First-principles data

| compound | space group | case | method | remark | theoretical E_gap [eV] | experimental value |
|---|---|---|---|---|---|---|
| PbNb2S6 | P-31m | on the lattice of PbRu2S6 | HSE | - | 0.00 | - |
| monoclinic TlKIn2O2 (thallium potassium indium oxide) | Cm, No. 8 | - | TPSS | - | 0.00 | - |
| hexagonal W2MoSe6 (tungsten molybdenum selenide) | P-6m2, No. 187 | 1.5 GPa | mTASK | - | 1.26 | - |
| cubic Zr3As4 (zirconium arsenide) | I-43d, No. 220 | - | HSE | - | 0.00 | - |
| stannite Cu2ZnSiTe4 | I-42m | -1.5% uniaxial strain along [110] | LDA | doubtful: the gap is so narrow that the bands may be crossed or inverted | 0.14 | unstrained Cu2ZnSiTe4 (stannite, I-42m): band gap = 1.47 eV (300 K, direct) |
| trigonal PdTe2 (palladium telluride) | P-3m1, No. 164 | - | GW (G0W0@PBE) | - | 0.00 | band gap = 0 eV (a metal, no gap) |
| trigonal intermetallic CoMn | P3m1, No. 156 | - | MS-PBEl | - | 0.00 | - |
| Mg2GeSiO6 | Cc | +2.4% uniaxial strain along [001] | LDA | - | 3.32 | - |
| tetradymite-type Bi2Se2Te | - | under biaxial strain of +3% in the (11-20) plane | rev-vdW-DF2 | - | 0.55 | unstrained Bi2Se2Te (alloy, R-3m): band gap = 0.25 eV (ARPES at 10-80 K) |
| Hg3Zn3Se4Te2 | Cm | -0.8% biaxial strain in the (100) plane | HSE | - | 0.79 | - |
| rhombohedral BaAl2ZrO6 (barium aluminum zirconium oxide) | R32, No. 155 | - | GW (G0W0@r2SCAN) | - | 4.92 | - |
| monoclinic Cs2PuO2F4 | C2/m, No. 12 | - | HSE | - | 3.93 | - |
| double perovskite Ca3WO6 | - | - | HSE | - | 4.65 | band gap = 3.6 eV (powder, diffuse reflectance) |
| tetragonal Cs2TeO2F4 | I4/mmm, No. 139 | - | HSE | - | 5.31 | - |
| trigonal Hf2SnS4Se2 | P3m1, No. 156 | under biaxial strain of +0.75% in the (0001) plane | HSE06+D3(BJ) | - | 1.38 | - |
| cubic intermetallic YAgCuIn | F-43m, No. 216 | - | GGA-PBEsol | - | 0.00 | - |